DFT-HSE06 predicts that orthorhombic copper indium disulfide in Pna2_1, No. 33 has a volume of 21.6 Å³/atom. In experiments on CuInS2 (I-42d), the volume is 21.22 Å³/atom (diffraction).
r²SCAN+D3(BJ) gives orthorhombic Cr2Te2BrI in Pmm2, No. 25 a total magnetic moment per atom of 1.01 Bohr magnetons per atom.
optPBE-vdW predicts that tetragonal intermetallic Ni4Zn(110) in I4/m, No. 87 (11.8 Å film) has an electronic density of states near the Fermi level (within about 0.2 eV) of 1.403 states/eV per atom, a spin polarization near the Fermi level of -60.57 % and a largest atomic spin magnetic moment of 0.519 μB.
MACE-MPA-0 (machine-learned potential) predicts that a (10-11)-oriented surface of rhombohedral La6NbO12 (lanthanum niobium oxide) in R-3, No. 148 (13.2 Å film) has a surface energy γ of 0.96 J/m^2.
rev-vdW-DF2 predicts that substitutional Li on the Mg site (8-fold site) in hexagonal intermetallic Mg5Au3 in P6_3/mcm, No. 193 (1 in 20) (remark: doubtful: it includes the strain energy of another functional's geometry) has a substitutional energy of -0.02 eV.
DFT-r2SCAN predicts that the (001) surface of ullmannite-type IrSbSe in P213 (12.4 Å film) has a calculated VBM–CBM gap of 0.48 eV.
DFT-r2SCAN gives monoclinic Mn2HfZr2S8 (manganese hafnium zirconium sulfide) in C2/m, No. 12 a formation energy per atom of -1.57 eV per atom.
DFT-PBEsol gives Cs2BaThS4 in P2/m a Hill-averaged shear modulus GH of 19.09 GPa, a Young's modulus (Voigt–Reuss–Hill average) of 48.72 GPa and an isotropic Poisson ratio (VRH) of 0.276.
DFT-PBEsol predicts that Pd substituting for Ag in Zr3Ag in Pm-3n (12.5% Pd) has an electronic density of states near the Fermi level (within about 0.4 eV) of 1.144 states/eV per atom.
optPBE-vdW gives substitutional Sb on the P site in tetragonal CaFeIrP2 (calcium iron iridium phosphide) in I-4m2, No. 119 (1 in 10) (remark: doubtful: it includes the strain energy of another functional's geometry) a substitutional energy of 1.44 eV.
DFT (LDA) predicts that orthorhombic GeSi3(001) in Pmmn, No. 59 (21.9 Å film, hydrogen-capped) (remark: doubtful: the cell isn't fully relaxed) has an ionization potential (IP) of 4.77 eV.
r²SCAN0 predicts that substitutional Co on the Ge site in stannite CZGS in I-42m, No. 121 (1 in 4) has a calculated ε(lowest unoccupied) − ε(highest occupied) of 0.000 eV and a largest atomic spin magnetic moment of 2.490 μB.
DFT-HSE06 gives a (11-20) slab of CuCoS2 (copper cobalt sulfide) (about 12 Å thick (on the ordered crystal's own axes), with Zn for the outermost Co) (remark: doubtful: this k-mesh is coarse for a metal) a vacuum work function of 5.84 eV.
DFT-PBEsol predicts that Nb substituting for Mo in Bi2MoO6 in P42/mnm (1 in 4) has a substitutional energy of -1.45 eV.
DFT-PBEsol gives a neutral vacant Ba site (5-fold site) in monoclinic Ba2OFAt in C2/m, No. 12 (30-atom cell) a total spin magnetic moment of the cell of 1.968 μB and a largest atomic spin magnetic moment of 0.560 μB.
rVV10 predicts that an ultrathin sheet of monoclinic MnV2S6 (manganese vanadium sulfide) in C2/m, No. 12 (1 layer) (remark: doubtful) has an electronic density of states near the Fermi level (within about 0.2 eV) of 0.385 states/eV per atom, a spin polarization near the Fermi level of -49.17 % and a largest atomic spin magnetic moment of 1.954 μB.
rVV10+U predicts that a (100)-oriented surface of tetragonal PrCuSb2 (praseodymium copper antimonide) in P4/nmm, No. 129 (4.3 Å film) (remark: doubtful: it includes the strain energy of another functional's geometry) has a surface energy γ of 0.80 J/m^2.
r²SCAN+D3(BJ) gives a (100)-oriented surface of tetragonal Cd3SnSe4 (cadmium tin selenide) in I-42m, No. 121 (15.6 Å film) a calculated VBM–CBM gap of 0.19 eV.
MS-PBEl gives monoclinic Sr6AuN (strontium gold nitride) in C2/m, No. 12 an electronic density of states near the Fermi level (within about 0.4 eV) of 0.747 states/eV per atom.
DFT-r2SCAN predicts that cubic intermetallic PtAg3 in Pm-3m, No. 221 (remark: doubtful) has an electronic density of states near the Fermi level (within about 0.4 eV) of 0.255 states/eV per atom.
DFT-r2SCAN predicts that Sr substituting for Ba in Ba4Sb3 in I-43d (1 in 16) has an a of 10.49 angstrom, an average distance from the dopant site to its 9 nearest neighbors of 3.730 angstrom and a per-atom volume change ΔV/V0 of -0.877 %.
BLYP+U gives Bi substituting for Ca (site 1 of 2) in CaMoO4 in C2/m (1 in 4) a total spin magnetic moment of the cell of 1 μB and a largest atomic spin magnetic moment of 0.375 μB.
DFT-HSE06 predicts that the (010) surface of La3GaO in C2/m (8.7 Å film) (remark: doubtful: it includes the strain energy of another functional's geometry) has a surface energy γ of 0.79 J/m^2.
r²SCAN+SOC predicts that a neutral vacant Cd site in orthorhombic Cd2HgZnTe4 (cadmium mercury zinc telluride) in Pmm2, No. 25 (32-atom cell, from the pure elements) (remark: doubtful: it includes the strain energy of another functional's geometry) has a defect formation enthalpy ΔHf of 2.22 eV.
DFT (LDA) predicts that tetragonal intermetallic W2Cr(101) in I4/mmm, No. 139 (11.6 Å film) has a vacuum work function of 4.12 eV.
DFT (LDA) gives orthorhombic intermetallic Ba3Au3Ag2(110) in Cmcm, No. 63 (8.8 Å film) an electronic density of states near the Fermi level (within about 0.2 eV) of 0.519 states/eV per atom.
DFT-r2SCAN predicts that Cu substituting for Ag in Au5Ag in P4/mmm (1 in 4) has a substitutional energy of 0.26 eV.
mBEEF predicts that a (110) slab of aluminium selenide (about 7 Å thick, with S for the outermost Se) has a calculated minimum vertical band gap of 3.551 eV.
DFT (LDA) predicts that neutral C at an interstitial site in tetragonal intermetallic Pd6CuGa in P4/mmm, No. 123 (32-atom cell, from the pure elements) (remark: doubtful: it includes the strain energy of another functional's geometry) has a defect formation enthalpy ΔHf of 1.26 eV.
PBEsol+D3 predicts that orthorhombic Tl2O2ClBr in Pmm2, No. 25 has a calculated minimum vertical band gap of 0.962 eV.
Hartree-Fock gives a neutral vacant P site (site 4 of 4) in triclinic Al7GaP4As4 in P1, No. 1 (32-atom cell) (remark: doubtful: a missing or small moment may come from starting with too little spin, or none) a total spin magnetic moment of the cell of 0.000 μB and a largest atomic spin magnetic moment of 0.000 μB.
DFT-r2SCAN predicts that substitutional Hg on the Cd site (site 2 of 2) in tetragonal Mg3Cd3Zn2Se8 (magnesium cadmium zinc selenide) in P-4, No. 81 (1 in 6) has an a of 5.949 angstrom, a length of lattice vector c of 11.89 angstrom, an average distance from the dopant site to its 4 nearest neighbors of 2.668 angstrom and a per-atom volume change ΔV/V0 of 0.144 %.